Computed values

At the DFT (LDA) level, LiTlSe (P4/nmm, No. 129) shows a crystal density of 7.30 g/cm³. At the DFT-HSE06 level, LiSr₂Bi (Fm3̄m, No. 225) shows a crystal density of 4.72 g/cm³. At the r²SCAN+D4 level, ZnZrN₂ (P3m1, No. 156) shows a crystal density of 5.86 g/cm³. At the DFT-HSE06 level, beta-gallium sesquiselenide (Cc, No. 9) shows a calculated min. direct gap of 1.94 eV and a crystal density of 4.87 g/cm³. Measurements on it find a band gap of 1.98 eV (β, 300 K, electrical). At the DFT-r2SCAN level, TeSeO₄ (P4̄, No. 81) (window: 400 1000) shows a Raman shift of the strongest line from 400 to 1000 cm⁻¹ of 586 cm^-1, a Raman efficiency of the most intense line between 400 and 1000 cm⁻¹ of 505.8 10⁻⁹ per cm and steradian, a total Raman scattering efficiency in the 400–1000 cm⁻¹ range (excluding LO modes) of 1662.5 10⁻⁹ per cm and steradian, a fraction of the full spectrum's integrated Raman intensity due to the strongest line from 400 to 1000 cm⁻¹ of 16 % and a frequency of the highest optical mode at q = 0 neglecting LO–TO splitting of 894 cm^-1. At the DFT-r2SCAN level, Li₂Zr₅S₈ (C2/m, No. 12) shows a principal plasma energy ratio ħω_p,mid/ħω_p,max of 0.97, a mean interband contribution to Im ε between 800 and 2500 nm of 20.2, a volume-normalized absorption cross-section of a small spherical particle in water, averaged over λ = 700–1350 nm of 9.3 μm² per μm³ and a volume-normalized absorption cross-section of a small spherical particle in water, averaged over λ = 400–700 nm of 28.3 μm² per μm³. At the r²SCAN+rVV10 level, CsAuI₂Br (I4/mmm, No. 139) shows a crystal density of 5.79 g/cm³, an E_compound − E_competing phases of -1 meV per atom and a cohesive energy per atom of 2.69 eV atom⁻¹. At the DFT-r2SCAN level, NaCa₂N (R3̄m, No. 166) shows an E_compound − E_competing phases of 14 meV per atom and a DOS at the Fermi level of 0.31 per eV per atom. According to r²SCAN+rVV10, phosphorus(III) oxide (P2₁/m, No. 11) has a volume of 14.9 A^3/atom. Experiment gives it a volume of 16.60 Å³/atom (diffraction). At the DFT-HSE06 level, (HF)₃(NF₃) (R3̄, No. 148) shows a calculated band-gap energy of 9.20 eV. At the Slack's formula on r²SCAN's elastic constants level, cubic yttrium sesquioxide (Ia3̄, No. 206) shows a lattice thermal conductivity estimated with the Slack equation at 300 K of 3.5 W m-1 K-1. In experiments on it, the thermal conductivity is 12.8 W/(m K) (295 K). According to DFT-r2SCAN, Sr2GeO4 (Pna21) (remark: without LO-TO splitting) has an ω_max(Γ) of 793 cm^-1. According to r²SCAN+rVV10, Cs₂NaSc₃Hf₂S₁₀ (Cm, No. 8) has a net magnetic moment μ of 0.00 Bohr magnetons per atom. According to DFT-r2SCAN, K₄B₃N₃ (P321, No. 150) has a volume of 33.7 A^3/atom. According to HSE06, on the structure from r²SCAN, of the electrons alone, at long wavelengths, GaBr₂O₄(ClO₂) (P1, No. 1) has a n_HSE06 of 1.658 and an optical birefringence from the HSE06 hybrid functional of 0.322. According to DFT-r2SCAN, TmPt₄Al (P4/mmm, No. 123) (no spin) has a crystal density of 16.98 g/cm³ and a DOS at the Fermi level of 0.195 per eV per atom.